We ran GGA-PBEsol on cesium potassium bromide (CsKBr2) (P-3m1, #164) (+1.5% equibiaxial strain in (0001)) and found that its calculated electronic band gap is 4.2 eV.
When lithium niobium osmium oxide (Li2NbOsO6) (R-3, #148) is calculated with MACE-MPA-0 (machine-learned potential), the formation enthalpy is -2.0 eV atom⁻¹.
When CuPt-ordered As2GaIn (R3m, #160) (+4.5% equibiaxial strain in (0001)) is calculated with HSEsol (remark: doubtful: the step to a band edge, which was taken from another method's bands, may not hold here), the calculated direct gap Eg,dir is 0.425 eV. As measured, Ga0.5In0.5As (alloy, F-43m) has a band gap of 0.72 eV (polycrystal, 300 K, direct, n = 5e16 to 2.5e18 cm-3, photoconductivity).
We ran HSE06@PBE on GeO4Si (Cc, #9) (+2% biaxial strain parallel to (100), zero out-of-plane strain) and found that its calculated electronic band gap is 6.5 eV.
When Ni6GeSi5 (Pmm2) (-2.4% biaxial strain in the (001) plane) is calculated with GGA-PBEsol, the calculated electronic band gap is 0.0 eV.
We ran r²SCAN on cesium rubidium aluminum chloride (CsRbAl2Cl6) (F-43m, #216) and found that its volume per atom is 28 Å3/atom.
We ran GGA-PBE on aluminum tantalum oxide (AlTaO4) (Cmc2_1, #36) (+1.5% [001] uniaxial strain) and found that its volume per atom is 12 Å3/atom. In the lab, unstrained AlTaO4 (C2/m) shows a volume of 11.73 Å³/atom (diffraction).
We ran GGA-PBEsol on TiCo intermetallic (R-3m, #166) and found that its electronic DOS in a window of about ±0.2 eV centered on the Fermi energy is 1.021 states/eV per atom, its average electron speed at the Fermi level is 3.747 10⁵ m/s and its total energy with respect to the P-6m2 structure is -52.59 meV atom⁻¹.
We ran GFN1-xTB (tight binding) on AlB3P4 (Imm2) and found that its volume per atom is 19 Å3/atom.
When Pb2SbNbO6 (Amm2) (+2.4% biaxial strain in the (001) plane) is calculated with GGA-PBEsol, the strain-induced change in total energy is 8.719 meV atom⁻¹ and the average in-plane normal stress (+ tensile, − compressive) is 3.474 GPa.
We ran r²SCAN on sodium platinum boride (NaPt3B) (P6/mmm, #191) and found that its unit cell dimension a is 5.554 angstrom, its unit-cell edge length c is 5.541 angstrom, its calculated density is 13.89 g/cm³ and its mean distance to the closest neighbouring atom is 2.273 angstrom. Experiment gives NaPt3B (P6/mmm) a = 5.547, c = 5.504 Å (diffraction).
When AgCuPdIn intermetallic (F-43m, #216) is calculated with PET-MAD-S 1.6 (machine-learned potential), the formation enthalpy is -0.2 eV atom⁻¹.
When CoCu intermetallic (Cmmm, #65) is calculated with r²SCAN, the calculated electronic band gap is 0.0 eV.
When Tl2AlGaSSe3 (P3m1) is calculated with PET-OMat-S (machine-learned potential) (remark: doubtful: it includes the strain energy of another functional's geometry), the formation enthalpy is -0.4 eV atom⁻¹.
When BaO3P (P2_1/c, #14) (+3% axial strain along [100] at fixed cross-section) is calculated with rSCAN, the hole effective mass (harmonic mean over directions) is 3.177 m_0.
We ran PBE+D3(BJ) on TaMoSSe3 (P3m1) (+1% biaxial strain in the (0001) plane, other dimensions held) and found that its mean distance to the closest neighbouring atom is 2.525 angstrom, its shortest Ta nearest-neighbour distance is 2.464 angstrom and its maximum first-shell Ta–neighbour separation r_max is 2.596 angstrom.